First-principles data

Compound & Symmetry & Case & Method & Remark & Result & lab value \\
\hline
Ba2SrSn3O9 & P-3m1 & on the lattice of Ba2SrTi3O9 & WC & - & effective mass of electrons 0.19 m0 & - \\
rhombohedral CoNi6Pd & No. 166 & - & PBEsol & - & density ρ 9.683 g/cm³; average distance from each atom to its closest neighbor 2.373 Å; cell parameter a 3.969 Å; cell parameter along the c axis 19.52 Å; average distance from the Pd site to its 8 nearest neighbors 2.479 Å & - \\
Re3S5Se & - & sheet, on the lattice of W3S5Se & PW91 & doubtful & vacuum work function 4.28 eV & - \\
orthorhombic InSb & No. 59 & - & PBE & - & density ρ 6.808 g/cm³; average distance from each atom to its closest neighbor 3.064 Å; cell parameter a 4.317 Å; lattice parameter b 6.084 Å; cell parameter along the c axis 4.394 Å; average distance from the In site to its 6 nearest neighbors 3.081 Å & InSb (zinc blende, F-43m): density 5.789 g/cm³ \\
SSeSn & - & sheet & PBE & - & hole effective mass (harmonic mean over directions) 0.419 m0; mean in-plane stiffness (2D Young's modulus) 59.90 N/m & - \\
Se2W & - & sheet, +2% biaxial strain in its plane & Stillinger-Weber (force field) & - & lowest zone-center optical phonon frequency (negative if imaginary) 173.9 cm-1 & - \\
rhombohedral NSr2 & No. 166 & - & PBE & - & formation energy -0.56 eV atom⁻¹ & - \\
orthorhombic IrPtW2 & No. 25 & - & revTPSS & - & mean atomic volume 14.8 Å³ per atom & - \\
cubic AlCu & No. 221 & - & PET-OMat-S (machine-learned potential) & - & mean atomic volume 13.2 Å³ per atom & AlCu (C2/m): volume 14.03 Å³/atom (diffraction) \\
SnTe & - & sheet & PBE & doubtful: the k-points may have missed a band edge, or a crossing of bands & ionization potential (IP) 4.14 eV & - \\
cubic ordered CuZnAs0.25P0.75 & No. 215 & +3% biaxial strain in the (001) plane & PET-OMAD-S (machine-learned potential) & - & strain energy 5.235 meV/atom; direction-averaged in-plane stress σ_ip (positive for tension) 2.006 GPa & - \\
GaN & - & - & PBE0 & - & theoretical lowest direct bandgap 3.508 eV & band gap 3.4 eV (wurtzite, at Γ) \\
ZrSnS3Se & P3m1 & - & HSE06@PBE & - & theoretical E_gap 1.18 eV & - \\
tetragonal CoLa2O4 & No. 139 & - & PET-OMat-S (machine-learned potential) & - & mean atomic volume 13.7 Å³ per atom & CoLa2O4 (Cmce): volume 13.50 Å³/atom (diffraction) \\
CdO & - & sheet, -1.2% biaxial strain in its plane & PBE+D3(BJ) & - & E_vac − E_CBM 3.69 eV & - \\
tetragonal Ruddlesden-Popper Hf2O7Sr3 & - & - & PBEsol & - & formation energy -3.37 eV atom⁻¹ & - \\
monoclinic ordered Ge0.25Si0.75O2 & No. 12 & - & rigid-ion Morse (force field) & - & lowest zone-center optical phonon frequency (negative if imaginary) 188.7 cm-1 & - \\
tetragonal Sn & No. 129 & -1% uniaxial strain along [001] & PBEsol & - & mean strain normal to the load axis 6.143 % & - \\
Ba2ZrTiO6 & Amm2 & - & PBE & - & theoretical lowest direct bandgap 3.122 eV & - \\
tetragonal Cd7Ge & No. 123 & on the lattice of Cd7Sn & PBEsol & - & theoretical E_gap 0.00 eV & - \\
Ti2CoCu & P4/mmm & +2% biaxial strain in the (100) plane & EAM (force field) & - & strain energy 1.797 meV/atom; direction-averaged in-plane stress σ_ip (positive for tension) 1.157 GPa & - \\
hexagonal Fe4HfTa & No. 186 & -0.75% biaxial strain in the (0001) plane & PBE & - & mean atomic volume 13.4 Å³ per atom & - \\
Se4SnZr & - & sheet, +0.8% biaxial strain in its plane & PBEsol & - & near-Fermi-level density of states (DOS, window half-width ≈ 0.2 eV) 0.203 states/eV per atom & - \\
IMgPZn & - & sheet & TPSS & doubtful & E_vac − E_CBM 2.15 eV & - \\
rhombohedral B2O7SrTi2 & No. 155 & - & PBE & - & largest local magnetic moment (spin contribution) 0.795 μ_B & - \\
tetragonal LaOPZn & No. 129 & -1% biaxial strain in the (100) plane & r2SCAN & - & mean atomic volume 17.8 Å³ per atom & - \\
MnFe2Ni & P4mm & - & PET-OMat-S (machine-learned potential) & - & formation energy 0.02 eV atom⁻¹ & - \\
HfSnS4 & P-3m1 & +0.5% uniaxial strain along [11-20] & PBE+D3(BJ) & - & mean atomic volume 22.2 Å³ per atom & - \\
rhombohedral ClGa & No. 166 & - & vdW-DF-C09 & - & theoretical lowest direct bandgap 2.059 eV & - \\
purple gold (Al2Au) & - & on the lattice of AuGa2 & AM05+SOC & - & near-Fermi-level density of states (DOS, window half-width ≈ 0.2 eV) 0.306 states/eV per atom; average band velocity magnitude at E_F 10.41 10⁵ m/s & - \\
Co3Sn2S2 & R-3m & +0.5% biaxial strain in the (0001) plane & PBEsol & - & magnetization M 0.14 μB per atom & unstrained Co3Sn2S2 (R-3m): saturation moment per atom 0.1314 μB (single crystal, magnetisation) \\
multilayer C2Ti3 MXene & - & - & TPSS & doubtful & near-Fermi-level density of states (DOS, window half-width ≈ 0.2 eV) 0.281 states/eV per atom & - \\